## Cu3 P2 Ti1 in Pmc2₁, orthorhombic
r2SCAN+rVV10 results
magnetic moment: 0.00 μB per atom

## Mo3 N4 in C2/m, monoclinic
r2SCAN+rVV10 results
magnetic moment: 0.00 μB per atom

## O5 Si2 Ti1 in P1, triclinic
r²SCAN results
remark: the magnetic order is undecided
magnetic moment: 0.12 μB per atom

## B1 Fe1 Mn1 in Ima2, orthorhombic, (101)-oriented surface
r²SCAN results
surface energy: 2.41 J/m²

## Si3 Sr3 Y2 in Pc, monoclinic
r²SCAN results
volume: 30.4 Å³ per atom

## Mn2 S4 V1 in C2/m, monoclinic
r2SCAN+rVV10 results
formation energy: -1.08 eV per atom

## Ga2 N3 Ti5 in R3̄m, rhombohedral
r²SCAN results
magnetic moment: 0.00 μB per atom

## CuTaF8 in P21/c
r2SCAN+rVV10 results
density: 5.39 g/cm³
energy above competing phases: 19 meV/atom
cohesive energy: 4.71 eV/atom

## In1 N4 Y3 in P3m1, trigonal
r²SCAN results
magnetic moment: 0.01 μB per atom

## Heusler Co₂MnSi in Fm3̄m, cubic
r²SCAN results
formation energy: -0.49 eV per atom
observed: formation enthalpy = -169 kJ/mol (at 298 K, by direct synthesis calorimetry)

## Cu1 Fe1 O5 Sc2 in P6̄m2, hexagonal
r2SCAN+U+rVV10 results
theoretical band gap: 1.39 eV

## Cs1 Mo2 O8 Y1 in Pccm, orthorhombic
r2SCAN+rVV10 results
volume: 15.7 Å³ per atom

## Fe1 Mo1 O3 in R3c, rhombohedral
r2SCAN+U results
shear modulus: 74 GPa
Young's modulus: 199 GPa

## Mn1 Sc1 Se12 Ti4 in P3̄1m, trigonal
r2SCAN+rVV10 results
formation energy: -1.22 eV per atom

## Cu2 Rh1 Sc1 in P1, triclinic, spin polarization neglected
r²SCAN results
formation energy: -0.42 eV per atom

## CuNiMoO5 in C2/c
HSE06 results
mean altermagnetic splitting in HSE06: 0.070 eV